At the DFT (PBEsol) level, LaOsAl₄ in Pmma (-1.2% (010) biaxial strain) shows a computed band-gap energy of 0.00 eV.
At the DFT (LDA) level, AgC₄N₃ in Ima2 (at 4 GPa) shows a computed band-gap energy of 3.14 eV.
According to WC, SrBiSeS in R3m has a computed band-gap energy of 0.00 eV.
According to DFT (PBEsol), CsLuCl₂Br₂ in R3m has a computed band-gap energy of 4.18 eV.
At the vdW-DF level, Al2RuCu2 in I4/mmm shows a computed band-gap energy of 0.00 eV.
According to DFT (r2SCAN), TeAs₂ in P3̄m1 has a computed band-gap energy of 0.00 eV.
At the AM05 level, TiNi₄Zn₂Ge in P4/mmm shows a computed band-gap energy of 0.00 eV.
At the DFT (PBEsol) level, CaSnN₂ in Pmmn (lattice parameters set to CaTiN₂ values) shows a computed band-gap energy of 0.80 eV. Measurements on unstrained CaSnN2 (R-3m) find a band gap of 2.3 eV (UV-vis diffuse reflectance).
At the r2SCANh level, 4H-Ge in P63/mmc shows a computed band-gap energy of 0.71 eV.
At the evGW0@r2SCAN level, CdPbHg₄Se₂Te₄ in C2 shows a computed band-gap energy of 2.05 eV.
According to DSH, Sc3InAl2N6 in Amm2 has a computed band-gap energy of 2.00 eV.
At the hybrid DFT (HSE06) level, CrHgO₂ in R3̄m (ferromagnetic alignment) shows a computed band-gap energy of 0.00 eV.
According to GW (G₀W₀@PBEsol), D022 ZrAl₃ has a computed band-gap energy of 0.00 eV. Experimentally, ZrAl3 (tetragonal, I4/mmm) has a band gap of 0 eV (a metal, no gap).
At the hybrid DFT (HSE06) level, YRu₃AlSn in P6₃/mmc (under biaxial strain of +3.6% in the (0001) plane, other dimensions fixed) shows a computed band-gap energy of 0.00 eV.
At the AM05 level, BaWSe3 in Pm-3m shows a computed band-gap energy of 0.00 eV.
According to v2-sregTM, TiRu2MoN4 in P3m1 has a computed band-gap energy of 0.00 eV.
At the hybrid DFT (HSE06) level, La₂Hf₂O₇ in P2₁ (lattice parameters set to La₂Ti₂O₇ values) shows a computed band-gap energy of 5.63 eV. In experiments on La2Hf2O7 (amorphous), the optical gap is 5.45 eV (film, indirect, annealed at 900 C, transmittance Tauc plot).
At the hybrid DFT (HSE06) level, Au₃Cu₂ in R3̄m shows a computed band-gap energy of 0.00 eV.
At the DFT (PBEsol) level, WRu₄NiAl₂ in R3̄m (-2.4% (101̄0) biaxial strain) shows a computed band-gap energy of 0.00 eV.
At the hybrid DFT (HSE06) level, Ba2Mg6Si2Ge in Cm shows a computed band-gap energy of 0.00 eV.
According to LC-ωPBE, Ge3Si3N8 in R3 (-1.5% uniaxial strain along [0001]) has a computed band-gap energy of 10.62 eV.
According to hybrid DFT (HSE06), WMn₂Ge in P4/mmm has a computed band-gap energy of 0.00 eV.
At the hybrid DFT (HSE06) level, CdPt5Pd2 in I4/mmm (+5.4% shear strain between [001] and [100]) shows a computed band-gap energy of 0.00 eV.
According to DSH, ScBiO₄ in Cmmm (at 2 GPa) has a computed band-gap energy of 2.92 eV.